Calculated properties

PET-OMat-S (machine-learned potential) run on VHgCdO4 [Cm] finished: volume = 14.4 Å³ per atom
PET-OMAD-S (machine-learned potential) run on GaYN2 [P-4m2], +1% uniaxial strain along [100] finished: volume = 14.5 Å³ per atom
PET-MAD-S 1.6 (machine-learned potential) run on B3PAsSb [P3m1] finished: volume = 14.4 Å³ per atom
DFT (PBEsol) run on NiCo3Cr [Cm] (remark: doubtful) finished: volume = 10.4 Å³ per atom
rigid-ion Morse (force field) run on ordered Mg0.8Zn0.2O [Immm] finished: volume = 9.4 Å³ per atom
LAK run on Al2Pd [P-62m] finished: volume = 15.3 Å³ per atom
DFT (r2SCAN) run on Al5In2As5Sb2 [R3m] finished: volume = 26.2 Å³ per atom
DFT (PBEsol) run on PdCaO3 [C2/m] finished: volume = 12.4 Å³ per atom
DFT-LDA run on Ga3AsSb2 [P3m1], at 2 GPa finished: volume = 25.2 Å³ per atom
DFT (PBEsol) run on AlIn2P2Sb [Cm] finished: volume = 26.2 Å³ per atom
DFT-LDA run on GaMgTlCl6 [P312] finished: volume = 25.4 Å³ per atom
DFT (r2SCAN) run on Sn2PbZnP3Sb [P1] finished: volume = 27.5 Å³ per atom
hybrid DFT (HSE06) run on PbSnSi6 [P-42m] finished: volume = 23.7 Å³ per atom
BEEF-vdW run on CaS [P63/mmc], +0.5% uniaxial strain along [11-20] finished: volume = 24.1 Å³ per atom; vs experiment: unstrained CaS (Fm-3m): volume 23.03 Å³/atom (diffraction)
DFT (r2SCAN) run on Sn2CaSb [P4/mmm] finished: volume = 27.1 Å³ per atom
DFT-LDA run on NbCo2Cu [Fm-3m] finished: volume = 11.7 Å³ per atom